Simulation summary

1. orthorhombic CSi$_3$Sn$_2$ [#44], -1.5% equibiaxial strain in (100): r2SCAN (remark: without LO-TO splitting) highest-frequency Γ mode without LO–TO splitting 542 cm^-1
2. rhombohedral CdMn$_2$Y [#160]: PBEsol (remark: doubtful; without LO-TO splitting) highest-frequency Γ mode without LO–TO splitting 267 cm^-1
3. tetragonal MgPt$_5$ [#123], cell parameters taken from Pt$_5$Ag: HSE12 (remark: without LO-TO splitting) highest-frequency Γ mode without LO–TO splitting 289 cm^-1
4. rhombohedral AsB$_5$P$_3$Sb [#160], +3.6% [1$\bar{1}$00]/[0001] shear strain: r2SCAN (remark: without LO-TO splitting) highest-frequency Γ mode without LO–TO splitting 809 cm^-1
5. trigonal BeHSbSr [#156], under uniaxial strain of +3% in the [0001] direction, other dimensions fixed: PET-MAD-S 1.6 (machine-learned potential) (remark: without LO-TO splitting) highest-frequency Γ mode without LO–TO splitting 1474 cm^-1
6. orthorhombic MoNi [#51], +2.25% [001]/[100] shear strain: PET-MAD-S 1.6 (machine-learned potential) (remark: without LO-TO splitting) highest-frequency Γ mode without LO–TO splitting 263 cm^-1
7. hexagonal Al$_2$YZn$_3$ [#191]: PET-OMat-S (machine-learned potential) (remark: without LO-TO splitting) highest-frequency Γ mode without LO–TO splitting 318 cm^-1
8. trigonal C$_5$GeSi$_5$Sn [#156], biaxially strained by +1.6% in the (0001) plane, cell otherwise fixed: PET-MAD-S 1.6 (machine-learned potential) (remark: without LO-TO splitting) highest-frequency Γ mode without LO–TO splitting 892 cm^-1
9. monoclinic Ni$_5$V [#12]: MEAM (force field) (remark: without LO-TO splitting) highest-frequency Γ mode without LO–TO splitting 443 cm^-1
10. cubic gallium vanadate [#227]: PET-MAD-S 1.6 (machine-learned potential) (remark: without LO-TO splitting) highest-frequency Γ mode without LO–TO splitting 988 cm^-1
11. hexagonal FH$_4$N [#186], at a pressure of 12 GPa: PBEsol (remark: without LO-TO splitting) highest-frequency Γ mode without LO–TO splitting 3249 cm^-1; vs observed: FH4N (P63mc) at ambient pressure: highest zone-centre phonon 2876 cm⁻¹ (powder, Raman spectroscopy)
12. orthorhombic AgCuGa$_2$ [#25]: PET-OMAD-S (machine-learned potential) (remark: without LO-TO splitting) highest-frequency Γ mode without LO–TO splitting 219 cm^-1
13. CaPbHf2O6 [Imm2]: SevenNet-0+D3(BJ) (machine-learned potential) (remark: without LO-TO splitting) highest-frequency Γ mode without LO–TO splitting 790 cm^-1
14. zinc-blende indium nitride, at a pressure of 5 GPa: PET-OMat-S (machine-learned potential) (remark: without LO-TO splitting) highest-frequency Γ mode without LO–TO splitting 461 cm^-1; vs observed: InN (F-43m): highest zone-centre phonon 457 cm⁻¹ (film, Raman scattering)
15. trigonal ordered Pb$_2$GeSe$_{0.5}$Te$_{2.5}$ [#156]: PET-OMat-S (machine-learned potential) (remark: without LO-TO splitting) highest-frequency Γ mode without LO–TO splitting 157 cm^-1
16. monoclinic Cd$_5$NiO$_6$ [#12]: r2SCAN (remark: without LO-TO splitting) highest-frequency Γ mode without LO–TO splitting 481 cm^-1
17. tetragonal AgAl$_4$Ni$_2$Rh [#123]: HSE06 (remark: without LO-TO splitting) highest-frequency Γ mode without LO–TO splitting 344 cm^-1
18. tetragonal FeTi$_4$ [#87], -0.8% equibiaxial strain in (001): PBEsol (remark: without LO-TO splitting) highest-frequency Γ mode without LO–TO splitting 289 cm^-1
19. tetragonal IrMo$_2$Rh [#139]: PBEsol (remark: without LO-TO splitting) highest-frequency Γ mode without LO–TO splitting 214 cm^-1
20. rhombohedral Be$_2$Cd$_3$S$_4$Te [#160]: PBEsol (remark: without LO-TO splitting) highest-frequency Γ mode without LO–TO splitting 612 cm^-1
21. rhombohedral CaO$_6$Sb$_2$Sn [#146], +1.5% [1$\bar{1}$00]/[0001] shear strain: r2SCAN (remark: without LO-TO splitting) highest-frequency Γ mode without LO–TO splitting 718 cm^-1
22. Ta2WMo2C5 [P3m1]: PBEsol (remark: without LO-TO splitting) highest-frequency Γ mode without LO–TO splitting 734 cm^-1
23. tetragonal AuPtTi [#129]: HSE06 (remark: without LO-TO splitting) highest-frequency Γ mode without LO–TO splitting 270 cm^-1
24. tetragonal KNaSe [#129]: r2SCAN (remark: without LO-TO splitting) highest-frequency Γ mode without LO–TO splitting 211 cm^-1
25. Ga2AlN2P [Imm2], +1% biaxial strain in the (100) plane: PBEsol (remark: without LO-TO splitting) highest-frequency Γ mode without LO–TO splitting 629 cm^-1
26. rhombohedral B$_5$InP$_6$ [#146]: HSE06 (remark: without LO-TO splitting) highest-frequency Γ mode without LO–TO splitting 792 cm^-1
27. orthorhombic Mg$_2$O$_7$SrTi$_2$ [#44], at a pressure of 12 GPa: PBEsol (remark: without LO-TO splitting) highest-frequency Γ mode without LO–TO splitting 845 cm^-1
28. orthorhombic B$_2$FeMn [#44]: r2SCAN (remark: without LO-TO splitting) highest-frequency Γ mode without LO–TO splitting 894 cm^-1
29. Pt2Zn2Ge [P-3m1]: SevenNet-0 (machine-learned potential) (remark: without LO-TO splitting) highest-frequency Γ mode without LO–TO splitting 176 cm^-1
30. orthorhombic AsGa$_2$In$_2$N$_3$ [#25]: PBEsol (remark: without LO-TO splitting) highest-frequency Γ mode without LO–TO splitting 543 cm^-1
31. kesterite CZTSe, at a pressure of 6 GPa: PBEsol (remark: without LO-TO splitting) highest-frequency Γ mode without LO–TO splitting 251 cm^-1; vs observed: Cu2ZnSnSe4 (I-4) at ambient pressure: highest zone-centre phonon 236 cm⁻¹ (powder, Raman)
32. orthorhombic ordered In$_{0.75}$Ga$_{0.25}$Sb [#25]: PBEsol (remark: without LO-TO splitting) highest-frequency Γ mode without LO–TO splitting 200 cm^-1